Within r²SCAN+U+rVV10, TcWBr6 (space group P-31m) is found to have a formation energy of -0.6 eV per atom.
PtTe2 (platinum ditelluride) (space group P63/mmc) was studied in HSE06, where its computed least direct gap equals 0.76 eV. As measured, PtTe2 (1T monolayer, P-3m1) has a band gap of 0.51 eV (monolayer, film, scanning tunneling spectroscopy).